Calculated properties

| formula | symmetry | system | functional | remark | result | experimental value |
|---|---|---|---|---|---|---|
| Cd2SeTe | P-4m2 | neutral Te interstitial, 32-atom cell | HSE06@PBE | - | calculated widest band gap in the vicinity of the Fermi level 1.246 eV; calculated gap between the highest occupied and lowest unoccupied levels 1.246 eV | - |
| Ge₇Si₅ | P3m1 | Ga_Si (site 4 of 5), 1/15 substitution | DFT (LDA) | - | calculated gap between the highest occupied and lowest unoccupied levels 0.000 eV | - |
| MgZnO₂ | R3m | (112̄0) face, t_film = 9.8 Å | DFT-PBE | - | calculated band gap 1.88 eV | MgZnO2 (alloy, P63mc): band gap = 4.5 eV (film) |
| MgZnGe2O6 | R3 | - | DFT-r2SCAN | - | average volume per atom 9.8 Å^3/atom | - |
| Mo3SeS5 | - | sheet | DFT-HSE06 | doubtful | EA 3.77 eV | - |
| SnSi₂Ge₃ | Cm | Sb_Ge (next to 2 Si and 2 Sn), 1-in-15 doping, with +2.4% equibiaxial strain parallel to (001) | DFT (LDA) | - | calculated gap between the highest occupied and lowest unoccupied levels 0.000 eV | - |
| ZrO₂ | Pca2₁ | (100) face, t_film = 10.5 Å | DFT-PBE | - | EA 3.87 eV | ZrO2 (phase not stated): electron affinity = 2.5 eV |
| CdI2-type SnSe₂ | - | sheet, 1-layer | PBE+D3(BJ) | - | cleavage energy Ecl 0.37 J/m² | - |
| TaWMo2 | P2/m | Zr substituting for Ta, 25% Zr | LDA (VWN) | - | near-Fermi-level density of states (DOS, window half-width ≈ 0.4 eV) 0.512 states/eV per atom | - |
| MnFeCo3Ni3 | P-4m2 | - | WC | - | near-Fermi-level density of states (DOS, window half-width ≈ 0.4 eV) 1.238 states/eV per atom; near-EF spin polarization 1.63 %; maximum local spin moment 2.643 Bohr magnetons | - |
| MgCdZn₂O₄ | P3m1 | - | DFT-PBEsol | - | lowest ω_opt(Γ) (< 0 if imaginary) 45.85 cm^-1 | - |
| TiPtSi2 | Pmn21 | - | SevenNet-l3i5 (machine-learned potential) | - | average volume per atom 14.8 Å^3/atom | - |
| SnSi3 | Fmm2 | (010) surface, 19.3 Å film, hydrogen-capped | DFT-r2SCAN | - | nucleus-to-nucleus film thickness excluding hydrogen atoms 17.97 Å; shortest distance between non-H atoms 2.360 Å | - |
| Hf₄N₃ | I4/mmm | (100) face, t_film = 6.7 Å | DFT-PBEsol | - | near-Fermi-level density of states (DOS, window half-width ≈ 0.2 eV) 0.548 states/eV per atom | - |
| Sn₃GeTe₂S₂Se₄ | - | sheet | DFT (LDA) | - | formation energy -0.17 eV atom⁻¹ | - |
| Cd5Hg3SSeTe6 | P1 | - | MACE-MPA-0+D3(BJ) (machine-learned potential) | - | bulk modulus K 41 GPa | - |
| AlTaO₄ | I4₁md | (110) face, t_film = 9.2 Å | DFT (LDA) | doubtful: it includes the strain energy of another functional's geometry | surface formation energy 1.49 J/m² | - |
| Hf₂Sn₂S₃Se₅ | Pm | Va_S⁰ (site 3 of 3), 24-atom simulation cell | DFT-r2SCAN | - | calculated gap between the highest occupied and lowest unoccupied levels 0.000 eV | - |
| zinc-blende InSb | F-43m | (110) surface, 4.6 Å film | DFT-PBEsol | - | EA 3.76 eV | electron affinity = 4.59 eV (single crystal, (110) face, photoelectric threshold minus gap) |
| YScInN3 | P3m1 | neutral Y vacancy, 24-atom cell | DFT (LDA) | - | calculated widest band gap in the vicinity of the Fermi level 1.465 eV; calculated gap between the highest occupied and lowest unoccupied levels 0.000 eV | - |
| Ni₂AuAg | C2/m | - | PET-OMat-S (machine-learned potential) | - | GH 48.63 GPa; Young's modulus (Voigt–Reuss–Hill average) 131.2 GPa; ν (Hill average) 0.349; polycrystalline P-wave velocity 4.147 km/s; transverse elastic wave velocity in the polycrystal 1.998 km/s; ΘD (elastic) 274.9 K | - |
| ScAl₅N₆ | Cm | C_N (site 5 of 6), 1/18 substitution | DFT-PBEsol | - | energy of substitution 4.67 eV | - |
| GeBiSbTe₄ | R3m | - | DFT-HSE06 | - | calculated band gap 0.75 eV | GeBiSbTe4 (trigonal, R-3m): band gap = 0.2 eV |
| GaAlP₂ | P4̄m2 | (100) face, t_film = 5.8 Å | DFT-PBE | - | EA 5.04 eV | - |
| BaCuO₂ | Cmcm | (001) face, t_film = 4.0 Å | DFT-PBEsol | - | EA 3.45 eV | - |
| CoNiGeSi | Pmn21 | (010) surface, 10.6 Å film | DFT (LDA) | doubtful: it includes the strain energy of another functional's geometry | surface formation energy 2.64 J/m² | - |
| CdHgTe₂ | Pmc2₁ | (110) face, t_film = 8.0 Å | DFT-PBEsol | - | ionization potential (IP) 5.09 eV | - |
| Li2Mg | Cmcm | (100) surface, 7.3 Å film | DFT-PBE | - | surface formation energy 0.60 J/m² | - |
| Fe₂CoNi₅ | Pmmm | Va_Ni⁰ (site 4 of 4), supercell size: 32 atoms, reference: pure elements | PET-OMat-S (machine-learned potential) | - | energy of formation 1.92 eV | - |
| HfNCl | Pmmn | - | GLLB-SC | doubtful | hole effective mass mh* harmonically averaged over directions 0.580 mₑ | - |
| SnSSe | P3m1 | Sb substituting for Sn (next to 6 Se), 25% Sb | LDA (VWN) | - | calculated gap between the highest occupied and lowest unoccupied levels 0.000 eV | - |
| WC-type NbN | P6̄m2 | (112̄0) face, t_film = 8.9 Å | DFT-PBE | - | near-Fermi-level density of states (DOS, window half-width ≈ 0.2 eV) 0.558 states/eV per atom | - |